Computed values

compound & space group & system & functional & remark & result & experimental value \\
\hline
zirconium scandium vanadium germanide Zr$_{3}$ScV$_{4}$Ge$_{4}$ & I4mm & - & DFT (PBEsol) & - & calculated energy gap 0.00 eV & - \\
wurtzite aluminium antimonide & P6$_{3}$mc & - & r2SCAN meta-GGA & - & V/N 29.5 Å³/atom & AlSb (F-43m): volume 28.86 Å³/atom (diffraction) \\
intermetallic Ba$_{2}$IrCu & R3m & +1.5% (0001) biaxial strain & mBEEF & - & V/N 36.5 Å³/atom & - \\
Mg1 P3 Sb1 Sn2 Zn1 & P1 & - & BEEF-vdW & - & ΔE$_{f}$ -0.20 eV per atom & - \\
magnesium metasilicate post-perovskite & Cmcm & - & r2SCAN meta-GGA & - & orientation-averaged phonon thermal conductivity at 300 K 16.36 W/(m·K); isotopically pure lattice thermal conductivity κ$_{pure}$ at 300 K, averaged over x, y and z 16.64 W/(m·K) & MgSiO3 (enstatite, Pbca): thermal conductivity 4.34 W/(m K) (293 K) \\
Pb7 S2 Se2 Te3 & R$\bar{3}$m & - & r2SCAN+rVV10 & doubtful: it includes the strain energy of another functional's geometry & ΔE$_{f}$ -0.60 eV per atom & - \\
VB$_{2}$ (vanadium diboride) & R$\bar{3}$m & - & PBEsol+DMFT & - & maximum PM-phase persistent d-shell moment 0.041 Bohr magnetons; max. d-shell μ$_{inst}$ 1.767 Bohr magnetons; quasiparticle mass enhancement 1.179 & - \\
IrPt2 & I4/mmm & - & MS2 & - & V/N 14.6 Å³/atom & - \\
intermetallic Ti$_{4}$PdAu & Cmmm & - & HSE06 hybrid DFT & - & lowest ω$_{opt}$(Γ) (< 0 if imaginary) -51.69 cm-1 & - \\
LT-TiPtGe & - & - & optB88-vdW & - & V/N 18.0 Å³/atom & - \\
C1 Ge4 Sn1 & I$\bar{4}$m2 & - & HSE06 hybrid DFT & - & lowest ω$_{opt}$(Γ) (< 0 if imaginary) 58.71 cm-1 & - \\
potassium bismuth selenide KBiSe$_{2}$ & R3m & under an applied pressure of 6 GPa & r2SCAN meta-GGA & - & V/N 27.1 Å³/atom & KBiSe2 (R-3m) at ambient pressure: volume 30.22 Å³/atom (298 K, diffraction) \\
strontium bismuth indium sulfide Sr$_{2}$BiInS$_{5}$ & Cmc2$_{1}$ & - & PET-OMat-S+D3(BJ) (machine-learned potential) & - & V/N 24.6 Å³/atom & - \\
HfZrTi2N4 & Pmm2 & - & PET-MAD-S 1.6 (machine-learned potential) & without LO-TO splitting & highest Γ-point phonon frequency 682 cm-1 & - \\
CoPt3 & Pm-3m & - & TPSS & - & total magnetic moment per atom 0.73 μB/atom & saturation moment per atom 0.61 μB \\
intermetallic PtZnGa & P$\bar{6}$2m & - & r2SCAN meta-GGA & - & calculated energy gap 0.00 eV & - \\